Q: What does DFT-PBE give for AlGaN$_{2}$ (P$\bar{6}$m2, hexagonal) ((1+1) SL)?
A: The volume per atom is 10.8 Å³ per atom.

Q: What does DFT-PBE give for Hf$_{2}$CN (C2/m, monoclinic)?
A: The volume per atom is 12.2 Å³ per atom.

Task: estimate the PBE+D3(BJ) result for a two-dimensional crystal of TaS$_{2}$ (bilayer, 0° twist, S at the hollow site).
Answer: average DOS within approximately ±0.2 eV of the Fermi level 0.738 states/eV per atom and interlayer binding energy E$_{b}$ of the two sheets 0.522 J m⁻²

Task: estimate the PET-OMAD-S (machine-learned potential) result for InGa3As4 (Pmm2).
Answer: volume per atom 24.0 Å³ per atom

Q: What does vdW-DF-C09 give for LaCoNiGe$_{2}$ (P4/mmm, tetragonal) ((2+2) SL)?
A: The average DOS within approximately ±0.4 eV of the Fermi level is 0.829 states/eV per atom, the degree of spin polarisation around E$_{F}$ is 5.13 % and the largest atomic spin magnetic moment is 0.470 μB.

Task: estimate the WC result for AlAg (P4/mmm, tetragonal) ((1+1) SL).
Answer: volume per atom 16.3 Å³ per atom
In the lab, AlAg (R-3m) shows a volume of 17.18 Å³/atom (diffraction).

Task: estimate the DFT-PBE result for GaAlSbAs (Cm, monoclinic) ((2+2) SL) (remark: doubtful: it includes the strain energy of another functional's geometry).
Answer: formation energy from the elements -0.26 eV/atom

Q: What does DFT-r2SCAN give for Pd$_{4}$SiGe$_{3}$ (Pm, monoclinic)?
A: The average DOS within approximately ±0.4 eV of the Fermi level is 0.263 states/eV per atom.

Q: What does PET-OMat-S (machine-learned potential) give for TaWN (R$\bar{3}$m, rhombohedral) ((2+2) SL)?
A: The formation energy from the elements is -0.43 eV/atom.

Q: What does DFT-r2SCAN give for TaNbCN (Pmm2, orthorhombic) ((1+1) SL)?
A: The theoretical energy gap is 0.00 eV.

Q: What does DFT-r2SCAN give for In$_{6}$PNAs$_{4}$ (Pmm2, orthorhombic) ((1+1) SL) (remark: doubtful: it includes the strain energy of another functional's geometry)?
A: The formation energy from the elements is -0.27 eV/atom.

Q: What does DFT-PBEsol give for SrPtAl (P$\bar{6}$m2, hexagonal)?
A: The volume per atom is 24.2 Å³ per atom.

Q: What does MACE-MPA-0 (machine-learned potential) give for Pb$_{2}$Sn$_{2}$S$_{2}$TeSe (Pmm2, orthorhombic) ((2+2) SL)?
A: The formation energy from the elements is -0.43 eV/atom.

Q: What does DFT-PBEsol give for Br3Cl3Cs2W (R-3m) (2/2 SL) (remark: doubtful)?
A: The average DOS within approximately ±0.4 eV of the Fermi level is 0.777 states/eV per atom.

Task: estimate the DFT-r2SCAN result for Sr$_{2}$Ca$_{2}$As$_{2}$O (Cmm2, orthorhombic) ((2+2) SL).
Answer: effective mass of electrons 0.30 m_e

Task: estimate the DFT-PBEsol result for IrNiCu$_{2}$ (P3m1, trigonal).
Answer: net magnetic moment μ 0.24 μB/atom

Q: What does DFT (LDA) give for TaNb$_{2}$N$_{3}$ (Cm, monoclinic)?
A: The average DOS within approximately ±0.4 eV of the Fermi level is 0.112 states/eV per atom.

Q: What does MACE-MPA-0 (machine-learned potential) give for FeRuCo$_{2}$Ni$_{2}$ (Pc, monoclinic) ((2+2) SL)?
A: The volume per atom is 11.7 Å³ per atom.

Q: What does DFT-HSE06 give for 2H-GaSb?
A: The theoretical energy gap is 0.57 eV.
As measured, GaSb (P63mc) has a band gap of 0.84 eV (nanostructure, monochromated valence EELS onset).

Task: estimate the DFT-PBEsol result for Sn$_{2}$STe (R$\bar{3}$m, rhombohedral).
Answer: formation energy from the elements -0.36 eV/atom

Q: What does PET-MAD-S 1.6 (machine-learned potential) give for Ta2MoWCN (Pm, no. 6) (1/1 SL)?
A: The Debye temperature (elastic) is 365.0 K.

Q: What does DFT-PBE give for Cu$_{2}$MnSnSe$_{2}$S$_{2}$ (Fmm2, orthorhombic) ((1+1) SL)?
A: The formation energy from the elements is -0.37 eV/atom.

Task: estimate the DFT (LDA) result for AlAsS$_{2}$Se$_{2}$ (P$\bar{4}$, tetragonal) (remark: doubtful: it includes the strain energy of another functional's geometry).
Answer: formation energy from the elements -0.39 eV/atom

Task: estimate the PET-OMat-S (machine-learned potential) result for CaAlIn (Imma, orthorhombic) ((1+1) SL).
Answer: formation energy from the elements -0.33 eV/atom

Q: What does SevenNet-0 (machine-learned potential) give for alpha-Cr?
A: The volume per atom is 11.6 Å³ per atom.
As measured, it has a volume of 11.99 Å³/atom (diffraction).

Q: What does PET-OMat-S+D3(BJ) (machine-learned potential) give for a two-dimensional crystal of Sb$_{2}$SeTe$_{2}$?
A: The formation energy from the elements is -0.09 eV/atom.

Task: estimate the SevenNet-l3i5 (machine-learned potential) result for HfGeO$_{4}$ (Cmmm, orthorhombic).
Answer: formation energy from the elements -2.52 eV/atom

Task: estimate the SevenNet-l3i5+D3(BJ) (machine-learned potential) result for HfZrTi$_{2}$O$_{8}$ (C222, orthorhombic).
Answer: formation energy from the elements -3.24 eV/atom

Task: estimate the DFT-PBEsol result for a two-dimensional crystal of WTe$_{2}$.
Answer: theoretical smallest valence-to-conduction band gap at the same k-point 1.110 eV

Q: What does DFT (LDA) give for FeCoPt2B4 (Pm)?
A: The avg. distance from Pt to its 4 NNs is 2.201 Å.

Task: estimate the r2SCAN+rVV10 result for a two-dimensional crystal of Bi$_{2}$Se$_{3}$.
Answer: ionization energy 6.21 eV

Task: estimate the DFT-r2SCAN result for Ni2Pt2GeSi3 (Pm) (1 + 1 superlattice).
Answer: theoretical energy gap 0.00 eV